Simulation summary

| compound | space group | case | measured | theory | remark | workfunction [eV] |
|---|---|---|---|---|---|---|
| MoSn2S6 | C2/m | sheet, 2 layers | - | vdW-DF | doubtful: the cells may differ in a second way, such as a distortion that only some of them made, so their differences needn't come from the stated change | 5.9 |
| B2 IrAl | Pm-3m | (110) surface, 8.5 Å film | - | DFT (PBE) | - | 4.9 |
| BaNiS2 | P4/nmm | (100) surface, 8.8 Å film | - | DFT (PBE) | - | 3.9 |
| Ta2NbN3 (tantalum niobium nitride) | Amm2, orthorhombic | (010) surface plane, 8.8 Å thin film | - | r2SCAN meta-GGA | - | 4.4 |
| PdS2 (palladium sulfide) | Pbca, orthorhombic | (010) surface plane, 11.2 Å thin film | - | DFT-LDA | - | 5.1 |
| PdNiSi2 (palladium nickel silicide) | P21/m, monoclinic | (001) surface plane, 11.7 Å thin film | - | DFT (PBE) | - | 4.5 |
| TiWSi4 | F222 | (110) surface, 8.1 Å film | - | DFT (PBEsol) | - | 4.4 |
| Ag2In3 | P-3m1 | (0001) surface, 11.7 Å film | - | DFT (PBEsol) | - | 4.1 |
| CoCuSi2 | Pmn21 | (010) surface, 5.2 Å film | - | DFT-LDA | - | 4.9 |
| Mn-Co-Ni compound MnCo2Ni | Pmm2, orthorhombic | (110) surface plane, 8.2 Å thin film | - | DFT-LDA | - | 5.1 |
| (001)-oriented rock salt NbC surface | Fm-3m, cubic | 13.4 Å thin film | NbC (Fm-3m): work function 3.8 eV | DFT (PBEsol) | - | 3.8 |
| La-Pb compound La3Pb7 | Cmmm, orthorhombic | (010) surface plane, 13.0 Å thin film | - | DFT-LDA | - | 3.5 |
| NiCaPI | R3m, rhombohedral | nanosheet, 3-layer-thick film | - | PBE+D3(BJ) | doubtful | 5.3 |
| Ra | - | (110) surface slab, t ≈ 11 Å, outermost Ra atoms replaced with Mo | - | r2SCAN meta-GGA | - | 3.6 |
| (100)-oriented NiCoGeSi surface | P21, monoclinic | 4.6 Å thin film | - | DFT-LDA | - | 4.9 |
| Ti | - | (10-10) surface slab, t ≈ 10 Å, outermost Ti atoms replaced with Ta | - | DFT (PBE) | - | 4.8 |
| SrCu2Ge2 (strontium copper germanide) | I4/mmm, tetragonal | (100) surface plane, 6.3 Å thin film | - | optB88-vdW | - | 4.0 |
| Cu-Al compound Cu2Al3 | C2/m, monoclinic | (010) surface plane, 13.1 Å thin film | - | r2SCAN meta-GGA | - | 4.2 |
| (100)-oriented LaSbTe surface | P4/nmm, tetragonal | 6.5 Å thin film | - | r2SCAN meta-GGA | - | 4.4 |
| Ag-Cu-Al compound Ag2CuAl | Cm, monoclinic | (010) surface plane, 8.9 Å thin film | - | DFT (PBEsol) | - | 4.1 |
| ScInN2 (scandium indium nitride) | P4/mmm, tetragonal | (110) surface plane, 6.8 Å thin film | - | DFT (PBEsol) | - | 3.9 |
| WNbS3Se | C2/m, monoclinic | nanosheet, 2-layer-thick film | - | rev-vdW-DF2 | - | 6.1 |
| Pd2Pt4Ge3 | Amm2 | (010) surface, 17.4 Å film | - | DFT (PBE) | - | 5.0 |
| FeSe | - | sheet | - | DFT-LDA | doubtful | 4.4 |
| orthorhombic PdSe2 | Pbca | (100) surface, 12.6 Å film | PdSe2 (puckered pentagonal layered, Pbca): work function 4.88 eV (film, 20 layers, Kelvin probe force microscopy) | r2SCAN meta-GGA | - | 5.1 |
| L12 Fe3Ga | Pm-3m | (111) surface, 6.3 Å film | - | r2SCAN meta-GGA | - | 4.8 |
| LaPtGe (lanthanum platinum germanide) | I41md, tetragonal | (110) surface plane, 7.6 Å thin film | - | DFT (PBEsol) | - | 3.6 |
| TiFe | - | (110) film, about 8 Å thick, with Os for the outermost Fe | - | DFT (PBEsol) | - | 4.9 |
| D019 WIr3 | P63/mmc | (0001) surface, 6.6 Å film | - | r2SCAN meta-GGA | - | 5.4 |
| Ta3Ge2Si4 | C2 | (001) surface, 6.7 Å film | - | DFT (PBE) | - | 4.2 |
| PtTe | R-3m | sheet, 2 layers | - | DFT-LDA | - | 4.8 |
| PdPtSi2 (palladium platinum silicide) | Pmn21, orthorhombic | (100) surface plane, 3.6 Å thin film | - | revPBE | - | 4.8 |